Simulation summary

Calculations on rock-salt calcium oxide ((110) plane strained biaxially by -1.2%) with MACE-MPA-0 (machine-learned potential) yield a volume of 13.9 Å3/atom. Experimentally, unstrained CaO (Fm-3m) has a volume of 13.94 Å³/atom (298 K, diffraction).